Calculated properties

Crystal, Symmetry, System, Functional, Remark, Result, lab value
CoNi3Si4, Pm, (011) surface, r2SCAN, "on the first side of (011), with the saddle 0.25 eV below the gas", energy barrier for dissociating gaseous H2O on the surface (r²SCAN) 0.00 eV, -
Bi4Ca12Na3Se3Br9, Pm-3n, -, HSEsol, -, heat of formation -1.73 eV/atom, -
WTiNaRb4O3F9(111) slab, Pm, -, r2SCAN, -, surface energy 0.27 J m⁻², -
Bi2GeWO8, P-1, -, r2SCAN, -, shear modulus 69 GPa; E 170 GPa, -
Si2ON2, Ima2, (010) surface, r2SCAN, -, surface energy 2.32 J m⁻², -
LaCsSi4, P-3m1, -, r2SCAN, -, magnetic moment per atom 0.00 Bohr magnetons per atom, -
Bi2ZnB2O7, P-421m, -, HSE06+D3, -, magnetic moment per atom 0.00 Bohr magnetons per atom, -
TiCd2GeO6, P21/c, -, r2SCAN, -, shear modulus 105 GPa; E 271 GPa, -
Ta2Te2O11, C2/c, -, HSE06, -, calculated E_g (direct) 3.02 eV; ρ_calc 7.45 g cm⁻³; energy relative to competing phases 8 meV per atom, -
NiLu, Cmcm, -, r2SCAN, -, shear modulus 30.1 GPa; E 81.6 GPa, -
LiZn8GaSe9S, Pm, no spin, r2SCAN+rVV10, -, atomic volume 22.2 Å³ per atom, -
NiAgAl, P4mm, "(001) surface, no spin", r2SCAN, -, surface energy 0.95 J m⁻², -
orthorhombic Cu2GeSe3, -, -, r2SCAN, -, heat of formation -0.29 eV/atom, "formation enthalpy -173.9 kJ/mol (298 K, EMF)"
KLa4AlTiTa4O20, P-1, -, r2SCAN, -, average surface energy γ_avg of the Wulff particle 0.33 J m⁻²; surface area fraction of the dominant form on the equilibrium crystal shape 78 %; flatness of the equilibrium crystal habit 6.98; Wulff shape elongation 1.03; sphericity of the Wulff shape 0.52; 5 nm particle formation energy -3.282 eV/atom, -
VNbO5, P21/m, -, r2SCAN+rVV10, -, bulk modulus B 60 GPa, -
Pt11Ge6(231) slab, Amm2, -, r2SCAN, -, surface energy 1.25 J m⁻², -
BiTeI, P-3m1, -, rev-vdW-DF2, -, atomic volume 38.3 Å³ per atom, -
Pt3Sb(112) slab, I4/mmm, -, r2SCAN, -, work function Φ 4.91 eV, -
SnCaSeS, R3m, -, r2SCAN+rVV10, -, ρ_calc 4.42 g cm⁻³; energy relative to competing phases 114 meV per atom; energy of cohesion 4.23 eV/atom, -
HfAgRbTe2S, P21/m, -, r2SCAN, -, magnetic moment per atom 0.00 Bohr magnetons per atom, -
CaLi2O2, P-3m1, -, PBE0, -, magnetic moment per atom 0.00 Bohr magnetons per atom, -
CuSe, Pbca, -, r2SCAN+rVV10, -, atomic volume 17.7 Å³ per atom, CuSe (P63/mmc): volume 19.31 Å³/atom (diffraction)
Cu2AcSi2(102) slab, I4/mmm, -, r2SCAN, -, work function Φ 3.25 eV, -
Zn2CuNi12V(111) slab, I4/mmm, -, r2SCAN, -, surface energy 2.13 J m⁻², -